Simulation summary

crystal  space group  case  observed  functional  result
orthorhombic Ca8Au3Si12  Cmmm  -  -  r²SCAN  K_0 70 GPa
trigonal CsHgCl3  P32  -  -  r²SCAN+rVV10  K_0 18 GPa
ScAlO3 perovskite  Pnma  -  shear modulus = 140 GPa (perovskite, isotropic aggregate value)  r²SCAN  shear elastic modulus 132 GPa; elastic modulus 331 GPa
hexagonal Ba2AlTaO6 (barium aluminum tantalate)  P63/mmc  -  -  HSE  calculated band gap E_g 3.69 eV
hexagonal CsB3C2N2  P-6  -  -  r²SCAN  V/N 14.8 Å³ per atom
HfV2N3  Immm  no spin  -  r²SCAN  ΔE_f -1.36 eV atom⁻¹
orthorhombic Ca3SnO3Te  Pmn21  -  -  r²SCAN  ΔE_f -2.36 eV atom⁻¹
monoclinic RaCu2ThS4  P21  (001) surface  -  r²SCAN  ionisation energy 3.15 eV
MoO3  Pmc21  -  MoO3 (orthorhombic alpha-MoO3, Pnma): band gap = 3.2 eV  HSE  calculated band gap E_g 3.09 eV
hexagonal Sc3Hf2B4N3  P63/mmc  (10-16) surface  -  r²SCAN  work function 3.74 eV
La2CuN2  I4/mmm  -  -  r²SCAN  V/N 17.4 Å³ per atom
trigonal CuBe7Zn4  P-3m1  -  -  r²SCAN  shear elastic modulus 95 GPa; elastic modulus 226 GPa
hexagonal LaNiSnH2  P63/mmc  -  -  r²SCAN  K_0 88 GPa
Ni2RhSi6  Cmmm  -  -  r²SCAN  net magnetization 0.00 μB per atom
CaNi5Pt42  P-6m2  -  -  r²SCAN  calculated band gap E_g 0.00 eV
trigonal La18InSn4VO36  P3  -  -  HSE  calculated band gap E_g 1.37 eV